formula  space group  system  theory  remark  result  lab value
K2LuLaF8  No. 123  1/1 superlattice  DFT (r2SCAN)  -  volume 15.9 Å^3/atom  -
CoPdPt6Si2Ge2  P1  2 + 2 superlattice  DFT-PBEsol  -  volume 14.4 Å^3/atom  -
MoSi2-type AlAu2  No. 139  -  PET-OMat-S (machine-learned potential)  -  stiffness matrix element C44 38.50 GPa; polycrystalline Poisson's ratio ν (Hill average) 0.404; longitudinal sound speed in the polycrystalline material 3.391 km s⁻¹; isotropic aggregate V_S 1.363 km s⁻¹; Θ_D (elastic) 179.6 K  -
Li2Ni3Cu3  No. 166  2/2 superlattice  MACE-MPA-0 (machine-learned potential)  -  volume 11.5 Å^3/atom  -
AlAg2Ba  No. 63  -  mBEEF  -  calculated bandgap 0.00 eV  -
GaCu3Ca2  No. 166  -  OFR2  -  DOS within ~0.4 eV of E_F 0.490 states/eV per atom  -
SmLiTe2  No. 166  -  DFT-PBEsol  -  DOS within ~0.4 eV of E_F 2.102 states/eV per atom; spin polarization around the Fermi energy 86.90 %; highest spin moment of any atom 5.292 μ_B  -
Ti3Ge  No. 223  -  DFT-PBEsol  -  DOS within ~0.4 eV of E_F 1.397 states/eV per atom  -
paramontroseite vanadium(IV) oxide  No. 62  -  hybrid DFT (HSE06)  -  highest spin moment of any atom 0.884 μ_B  -
Pd2In3  P-3m1  -  DFT (r2SCAN)  -  heat of formation -0.55 eV atom⁻¹  formation enthalpy = -285 kJ/mol (at 300 K, by direct drop calorimetry)
Hf2CTe  R3m  -  DFT (r2SCAN)  -  volume 17.5 Å^3/atom  -
Zr2HfTiSi4  Pm  1 + 1 superlattice  DFT (r2SCAN)  -  mean interatomic distance between titanium and its 7 nearest neighbouring atoms 2.694 Å; mean interatomic distance between hafnium and its 7 nearest neighbouring atoms 2.717 Å  -
BiAgSr  No. 186  -  DFT-PBEsol  -  heat of formation -0.63 eV atom⁻¹  -
BiNbO4  P2/c  -  MACE-MPA-0 (machine-learned potential)  -  G_VRH 48.06 GPa; modulus of elasticity (Hill average) 126.6 GPa; highest zone-center phonon frequency of the computed cell 715.9 cm^-1; polycrystalline Poisson's ratio ν (Hill average) 0.317; longitudinal sound speed in the polycrystalline material 4.916 km s⁻¹; isotropic aggregate V_S 2.543 km s⁻¹  -
Cu2NiCoLa2Si4  No. 99  1/1 superlattice  DFT (r2SCAN)  -  heat of formation -0.65 eV atom⁻¹  -
Ga2Ni4FeMn  No. 123  -  DFT (r2SCAN)  -  volume 11.8 Å^3/atom  -
Ca4SrBaSeTe5  No. 8  1/1 superlattice  DFT-PBEsol  -  volume 32.7 Å^3/atom  -
ordered Cd0.5Hg0.5Te  No. 156  2/2 superlattice  Stillinger-Weber (force field)  -  volume 33.8 Å^3/atom  -
ZnAlY6Mg4  No. 13  2/2 superlattice  DFT-PBEsol  -  DOS within ~0.4 eV of E_F 0.922 states/eV per atom  -
BiU2SbTe2  No. 115  1/1 superlattice  hybrid DFT (HSE06)  -  DOS within ~0.4 eV of E_F 0.467 states/eV per atom; spin polarization around the Fermi energy 67.38 %; highest spin moment of any atom 2.678 μ_B  -
In2N  P63mc  -  DFT (LDA)  -  calculated bandgap 0.00 eV  -
AlB2-type yttrium diboride  No. 191  -  HSE12s  -  calculated bandgap 0.00 eV  band gap = 0 eV (metallic, no gap)
PdLuLiGe  No. 216  -  TPSS  doubtful: it includes the strain energy of another functional's geometry  heat of formation -0.78 eV atom⁻¹  -
ordered Ba0.5Ca0.5Mg0.75Cd0.25  No. 69  1/1 superlattice  hybrid DFT (HSE06)  -  heat of formation -0.08 eV atom⁻¹  -